{"formula": "ZnSe", "case": "+0.75% strain applied along the [110] axis", "xc": "mBEEF", "atomic volume [A^3/atom]": 23.2, "expt.": "unstrained ZnSe (F-43m): volume = 22.76 Å³/atom (diffraction)"}
{"formula": "Co₂NiCu₃Sn₆", "sg": "No. 148", "xc": "r2SCAN meta-GGA", "atomic volume [A^3/atom]": 17.6}
{"formula": "Li2HfCl6", "sg": "R-3", "case": "-3% uniaxial strain along [11-20]", "xc": "r²SCAN+rVV10", "atomic volume [A^3/atom]": 21.8}
{"formula": "WMoRh2", "sg": "P4/mmm", "xc": "SOGGA", "atomic volume [A^3/atom]": 14.3}
{"formula": "CuAl3P2Se2", "sg": "P-4m2", "xc": "r2SCAN meta-GGA", "atomic volume [A^3/atom]": 21.1}
{"formula": "Lu₃InC₆N₁₂", "sg": "No. 146", "xc": "PET-MAD-S 1.6 (machine-learned potential)", "atomic volume [A^3/atom]": 15.0}
{"formula": "half-Heusler LuNiSb", "sg": "F-43m", "case": "at 12 GPa", "xc": "optB86b-vdW", "atomic volume [A^3/atom]": 18.3, "expt.": "LuNiSb (F-43m) at ambient pressure: volume = 20.04 Å³/atom (diffraction)"}
{"formula": "ordered In₀.₅Ga₀.₅Sb", "sg": "No. 25", "xc": "PET-OMAD-S (machine-learned potential)", "atomic volume [A^3/atom]": 25.1}
{"formula": "TiZrMo2Si2", "sg": "I4mm", "xc": "MACE-MPA-0 (machine-learned potential)", "atomic volume [A^3/atom]": 16.3}
{"formula": "Ba₂OsBiO₆", "sg": "No. 148", "case": "-0.75% strain applied along the [11̄00] axis", "xc": "GGA-PBEsol", "remark": "not the ground state; doubtful: the cells may differ in a second way, such as a distortion that only some of them made, so their differences needn't come from the stated change", "atomic volume [A^3/atom]": 15.2}
{"formula": "AgLaF4", "sg": "P4/mmm", "xc": "PBEsol+D3(BJ)", "atomic volume [A^3/atom]": 15.3}
{"formula": "Cd₅HgZn₂Te₈", "sg": "No. 156", "xc": "PET-OMAD-S (machine-learned potential)", "atomic volume [A^3/atom]": 32.7}
{"formula": "GaBP₂", "sg": "No. 160", "case": "+1.5% strain applied along the [11̄00] axis", "xc": "PET-MAD-S 1.6+D3(BJ) (machine-learned potential)", "atomic volume [A^3/atom]": 15.7}
{"formula": "LiAgAl2S4", "sg": "I-42m", "xc": "GGA-PBEsol", "atomic volume [A^3/atom]": 19.9}
{"formula": "La₄NiAl₃", "sg": "No. 25", "xc": "GGA-PBEsol", "atomic volume [A^3/atom]": 26.4}
{"formula": "AgTl₂TaO₄", "sg": "No. 8", "xc": "GGA-PBEsol", "atomic volume [A^3/atom]": 18.2}
{"formula": "La₄Au₂O", "sg": "No. 139", "xc": "r2SCAN meta-GGA", "atomic volume [A^3/atom]": 27.1}
{"formula": "CuPdAg4", "sg": "C2/m", "xc": "r2SCAN meta-GGA", "atomic volume [A^3/atom]": 15.9}
{"formula": "delta-AuSn", "sg": "P63/mmc", "case": "+0.5% uniaxial strain along [11-20]", "xc": "GGA-PBEsol", "remark": "doubtful: the k-mesh, or the interpolation on it, may be too coarse", "atomic volume [A^3/atom]": 22.6, "expt.": "unstrained AuSn (P63/mmc): volume = 22.35 Å³/atom (diffraction)"}
{"formula": "LaNiPdAs2", "sg": "I-4m2", "case": "+1.5% biaxial strain in the (110) plane", "xc": "rev-vdW-DF2", "atomic volume [A^3/atom]": 19.1}
{"formula": "fluorite CaF₂", "xc": "r²SCAN+D3(BJ)", "atomic volume [A^3/atom]": 13.3, "expt.": "volume = 13.59 Å³/atom (298 K, diffraction)"}
{"formula": "CaPt₃Ga₄", "sg": "No. 123", "xc": "GGA-PBEsol", "atomic volume [A^3/atom]": 18.2}
{"formula": "ordered V₃Mo₁.₅W₀.₅", "sg": "No. 38", "xc": "PET-OMAD-S (machine-learned potential)", "atomic volume [A^3/atom]": 13.9}
{"formula": "Mg₃ZnY₂Si₄", "sg": "No. 69", "xc": "r2SCAN meta-GGA", "atomic volume [A^3/atom]": 19.4}
{"formula": "CuNb₂Sb₃", "sg": "No. 115", "xc": "TM", "atomic volume [A^3/atom]": 19.2}
{"formula": "ZrTiTa₂Si₂", "sg": "No. 99", "xc": "r2SCAN meta-GGA", "atomic volume [A^3/atom]": 17.4}
{"formula": "HfCu₄Zn", "sg": "No. 216", "xc": "HISS", "atomic volume [A^3/atom]": 13.7}
{"formula": "Cd₃ZnSe₃Te", "sg": "No. 8", "case": "under 3 GPa", "xc": "GGA-PBEsol", "atomic volume [A^3/atom]": 26.6}
{"formula": "BaCdAl", "sg": "No. 139", "xc": "PET-OMAD-S (machine-learned potential)", "atomic volume [A^3/atom]": 29.9}
{"formula": "ScPtPdIn", "sg": "F-43m", "case": "-1.2% biaxial strain in the (111) plane", "xc": "mBEEF", "atomic volume [A^3/atom]": 17.1}
{"formula": "RbCl₂", "sg": "No. 139", "xc": "GGA-PBEsol", "atomic volume [A^3/atom]": 34.1}
{"formula": "Mn2PdGe", "sg": "P4/mmm", "xc": "GGA-PBEsol", "atomic volume [A^3/atom]": 13.2}